Simulation summary

At the HSE06 level, Au1 La1 O2 in Pnnm, No. 58 ((010) in-plane biaxial strain of +1%) shows a CBM effective mass of 0.39 m_e. At the HSE06+D3 level, 3R-MoSe2 (-1% strain applied along the [0001] axis) shows a CBM effective mass of 0.53 m_e. In the lab, MoSe2 (1H monolayer, P63/mmc) shows an electron mass of 0.8 m_e (monolayer, temperature dependence of Shubnikov-de Haas oscillation amplitude). At the HSEsol+SOC level, Ti2Au2AlIn in P-4m2 (remark: doubtful) shows a CBM effective mass of 0.57 m_e. At the PBEsol level, Ti3Si5C8 in P3m1 shows a CBM effective mass of 0.70 m_e. At the mBJ level, C10H12N4O5Te in P1, No. 1 (remark: doubtful) shows a CBM effective mass of 5.33 m_e. According to r²SCAN, S2 Se1 Sn4 Te1 in R3m, No. 160 (remark: doubtful: the gap is so narrow that the bands may be inverted) has a CBM effective mass of 0.14 m_e. According to LDA, Mg3 Se2 Te1 in P3m1, No. 156 has a CBM effective mass of 0.19 m_e. According to TASK, Br5 Cl1 Hf1 K2 in I4mm, No. 107 (remark: doubtful) has a CBM effective mass of 1.74 m_e.